Simulation summary

When Ge$_{2}$As$_{2}$Te$_{5}$ (space group #164) ((0001) in-plane biaxial strain of +1.6%) is calculated with rSCAN (remark: doubtful: the gap is so narrow that the bands may be inverted), the hole mass (harmonic mean over directions) is 0.079 m_e.
We ran DFT (PBEsol) on γ-Si$_{3}$N$_{4}$ and found that its volume is 8.3 Å³/atom. Measurements on Si3N4 (P63/m) find a volume of 10.39 Å³/atom (200 K, diffraction).
When BaCaYAsO$_{6}$ (space group #216) is calculated with PBE0@PBE, the computed band gap is 5.93 eV.
When Ag$_{6}$InSn (space group #25) ((100) in-plane biaxial strain of +1.5%) is calculated with DFT (PBE), the density of states within about 0.2 eV of the Fermi level is 0.317 states/eV per atom, the energy relative to the unstrained cell is 3.011 meV/atom and the mean in-plane stress, positive in tension is 1.596 GPa.
When InFeO$_{3}$ (space group #194) ((0001) in-plane biaxial strain of -3%) is calculated with SCAN, the net moment is 0.97 μB/atom.
When W4Se7Te (space group P3m1) (+2% biaxial strain in the (0001) plane, other dimensions held) is calculated with GFN1-xTB (tight binding), the energy relative to the unstrained cell is 9.102 meV/atom and the mean in-plane stress, positive in tension is 3.704 GPa.
When WMoS3Se (space group P3m1) (-2.25% biaxial strain in the (0001) plane) is calculated with PET-OMAD-S+D3(BJ) (machine-learned potential), the energy relative to the unstrained cell is 16.82 meV/atom and the mean in-plane stress, positive in tension is -7.299 GPa.
When Sn3S5Se (space group P3m1) (-2.25% biaxial strain in the (0001) plane, other dimensions held) is calculated with DFT (LDA), the energy relative to the unstrained cell is 12.66 meV/atom and the mean in-plane stress, positive in tension is -4.330 GPa.
When ZrBeSi (space group #194) is calculated with DFT (LDA) (remark: without LO-TO splitting), the top optical phonon is 684 cm-1.
We ran PET-OMat-S (machine-learned potential) on In$_{4}$SbAs$_{2}$P (space group #111) and found that its elastic constant C44 is 32.52 GPa, its Poisson's ratio (Hill average) is 0.276, its Vickers hardness (empirical estimate) is 3.672 GPa, its longitudinal speed of sound in a polycrystal is 3.892 km/s, its transverse speed of sound in a polycrystal is 2.166 km/s and its elastic Debye temperature is 229.8 K.
When LiScIr4O8 (space group F-43m) is calculated with MACE-MPA-0 (machine-learned potential), the energy of formation is -1.21 eV/atom.
When Ge (space group Ia-3) is calculated with GFN1-xTB (tight binding), the volume is 22.6 Å³/atom. When Ge (Fd-3m) is measured, the volume is 22.64 Å³/atom (298 K, diffraction).
When a sheet of Zn2PI is calculated with DFT (PBEsol) (remark: doubtful), the electron affinity is 2.76 eV.
When LiBS$_{2}$ (space group #160) is calculated with HSE06@PBE, the computed smallest direct gap is 2.178 eV.
When rock-salt NbC (space group #225) is calculated with DFT (PBEsol), the volume is 11.0 Å³/atom. Experimentally, NbC (Fm-3m) has a volume of 11.16 Å³/atom (diffraction).
We ran DFT (PBE) on WVO$_{4}$ (space group #65) ((001) in-plane biaxial strain of +1%) and found that its density of states within about 0.2 eV of the Fermi level is 0.603 states/eV per atom, its energy relative to the unstrained cell is 3.004 meV/atom and its mean in-plane stress, positive in tension is 4.750 GPa.
We ran DFT (PBEsol) on ZrTiPd$_{2}$Sn$_{2}$ (space group #115) (pressurized to 6 GPa) and found that its volume is 19.3 Å³/atom.
We ran DFT (PBE) on K2La2Ti3O10 (space group I4/mmm) (+0.8% biaxial strain in the (110) plane) and found that its volume is 13.7 Å³/atom.
We ran DFT (PBEsol) on Lu$_{2}$ZnS$_{4}$ (space group #227) and found that its hole mass (harmonic mean over directions) is 0.420 m_e, its shear modulus (Hill average) is 32.68 GPa, its Young's modulus (Hill average) is 86.03 GPa, its elastic constant C11 is 112.0 GPa, its elastic constant C12 is 60.95 GPa and its elastic constant C44 is 38.58 GPa.
We ran DFT (PBE) on LaLuO$_{3}$ (space group #167) (pressurized to 4 GPa) and found that its computed smallest direct gap is 3.940 eV. When LaLuO3 (Pnma) is measured, the optical gap is 5.6 eV (at an unstated temperature, on a single crystal).
We ran SevenNet-0 (machine-learned potential) on Ce2RuBiO6 (space group P4/mmm) and found that its volume is 15.1 Å³/atom.
We ran DFT (PBEsol) on K2CrO4 (space group Cmcm) (remark: doubtful) and found that its mean electron mass is 5.32 m_e.
When W3NbS7Se (space group P3m1) is calculated with optB88-vdW, the density of states within about 0.4 eV of the Fermi level is 0.191 states/eV per atom.
We ran DFT (PBEsol) on NaW$_{2}$O$_{4}$ (space group #227) and found that its density is 9.128 g/cm³, its mean distance to the nearest neighbour is 2.060 Å, its lattice constant a is 8.714 Å and its mean distance from the W site to its 6 nearest neighbours is 2.090 Å.
When AlB3N4 (space group P-4m2) (-1.5% biaxial strain in the (110) plane) is calculated with DFT (r2SCAN), the mean electron mass is 0.45 m_e.
When SnGeO$_{2}$ (space group #99) is calculated with vdW-DF-C09, the volume is 15.8 Å³/atom.
When GaN ((0001) in-plane biaxial strain of +2.4%) is calculated with SevenNet-0 (machine-learned potential) (remark: without LO-TO splitting), the top optical phonon is 626 cm-1. In the lab, unstrained GaN (P63mc) shows a highest zone-centre phonon of 692 cm⁻¹ (300 K, inelastic x-ray scattering).
When NaTlSb$_{2}$Se$_{4}$ (space group #12) (uniaxial strain ε = +2% along [001]) is calculated with DFT (PBE), the energy relative to the unstrained cell is 1.406 meV/atom and the uniaxial stress, positive in tension is 0.771 GPa.
We ran DFT (PBEsol) on BaWO$_{3}$ (space group #221) and found that its energy of formation is -2.51 eV/atom.
We ran PBEsol0 on InScN$_{2}$ (space group #8) and found that its computed band gap is 3.40 eV.
We ran DFT (PBEsol) on In$_{2}$GaPAs$_{2}$ (space group #71) (pressurized to 2 GPa) and found that its density of states within about 0.2 eV of the Fermi level is 0.517 states/eV per atom.
When Y$_{3}$ScIn$_{2}$N$_{6}$ (space group #47) is calculated with DFT (LDA) (remark: doubtful: it includes the strain energy of another functional's geometry), the energy of formation is -1.43 eV/atom.